{"formula": "LaYGeN2O2", "sg": "P3m1", "xc": "WC", "volume [Å³/atom]": 17}
{"formula": "alpha-silver gallium oxide", "sg": "No. 166", "case": "-0.8% strain applied along the [0001] axis", "observed": "unstrained AgGaO2 (Pna21): volume = 13.59 Å³/atom (293 K, diffraction)", "xc": "GGA-PBEsol", "volume [Å³/atom]": 12}
{"formula": "Zn2Ti6C", "sg": "No. 225", "xc": "MACE-MPA-0 (machine-learned potential)", "volume [Å³/atom]": 15}
{"formula": "FeCrB4", "sg": "No. 191", "xc": "HSEsol", "remark": "doubtful: it relaxed to a cell whose proportions differ from the given one's by over 8%", "volume [Å³/atom]": 8}
{"formula": "Al2Ni4ZrSc", "sg": "No. 187", "xc": "GGA-PBEsol", "volume [Å³/atom]": 14}
{"formula": "Cd3SbI3", "sg": "No. 221", "xc": "r²SCAN", "volume [Å³/atom]": 33}
{"formula": "Sc6BC", "sg": "No. 10", "case": "(001) in-plane biaxial strain of -0.8%", "xc": "GGA-PBEsol", "volume [Å³/atom]": 19}
{"formula": "Fe2MoCrTi4", "sg": "No. 123", "xc": "PET-OMat-S (machine-learned potential)", "volume [Å³/atom]": 14}
{"formula": "WHf2S4Se2", "sg": "No. 8", "xc": "rev-vdW-DF2", "volume [Å³/atom]": 21}
{"formula": "Cu2CdSiS2Se2", "sg": "C2", "xc": "r²SCAN", "volume [Å³/atom]": 21}
{"formula": "Cr5Ge3C", "sg": "No. 193", "xc": "GGA-PBEsol", "volume [Å³/atom]": 12}
{"formula": "tungsten disilicide (WSi2)", "sg": "No. 62", "case": "(001) in-plane biaxial strain of +1.6%", "observed": "unstrained WSi2 (I4/mmm): volume = 13.48 Å³/atom (diffraction)", "xc": "r²SCAN", "volume [Å³/atom]": 14}